Simulation summary

- NiPtCd$_{2}$Al$_{8}$ in P2/m, No. 10, neutral missing cadmium atom (site 2 of 2), pure-element reservoirs, 24-atom supercell: PET-OMat-S (machine-learned potential) formation energy 0.21 eV
- Ca$_{2}$Pd$_{3}$Ge in R$\bar{3}$m, No. 166, zirconium-for-calcium substitution, doped with 12.5% zirconium: vdW-DF-C09 density of states within about 0.4 eV of the Fermi level 0.474 states/eV per atom
- ZrVP(001) slab in Pnma, No. 62, d$_{slab}$ = 3.9 Å: r2SCAN density of states within about 0.2 eV of the Fermi level 0.928 states/eV per atom
- titanium orthosilicate(010) slab in Cmmm, No. 65, d$_{slab}$ = 6.4 Å: PBE ionization energy 7.73 eV
- cubic rubidium hexaiodoplatinate(IV), (111) surface plane, d$_{slab}$ = 19.3 Å: HSE06@PBE electron affinity 4.77 eV
- LiCuS$_{2}$(100) slab in Pnnm, No. 58, d$_{slab}$ = 11.7 Å: PBEsol mean distance to the nearest neighbour 2.290 Å, distance between the film's outermost nuclei 10.99 Å, shortest distance between two atoms 2.207 Å
- CdHg$_{2}$S$_{3}$ in P3m1, No. 156, neutral missing mercury atom (site 1 of 2), pure-element reservoirs, 24-atom supercell: PBEsol formation energy 2.63 eV
- ordered Mg$_{0.25}$Zn$_{0.75}$O in P$\bar{4}$m2, No. 115, phosphorus-for-oxygen substitution (next to 4 Zn), substituted fraction x = 1/16: B3LYP calculated widest gap near the Fermi level 0.724 eV, calculated gap between filled and empty levels 0.000 eV, largest spin moment on one atom 0.289 μB; vs experimental value: Mg0.25Zn0.75O (alloy, P63mc): band gap = 3.83 eV (film, optical absorption)
- WMoSeTe3 in P3m1, I substituting for Te (site 1 of 3), 1 in 12: LDA (remark: doubtful: it includes the strain energy of another functional's geometry) substitution energy 0.61 eV
- AgIn(11$\bar{2}$0) slab in P$\bar{6}$m2, No. 187, d$_{slab}$ = 4.9 Å: r2SCAN work function 4.34 eV
- ordered Hg$_{0.5}$Zn$_{0.5}$Te(11$\bar{2}$0) slab in R3m, No. 160, d$_{slab}$ = 4.4 Å: PBEsol ionization energy 5.21 eV
- ordered K$_{0.5}$Na$_{0.5}$MgF$_{3}$ in P4/mmm, No. 123, rubidium-for-potassium substitution, substituted fraction x = 1/4: PET-OMat-S (machine-learned potential) substitution energy 0.22 eV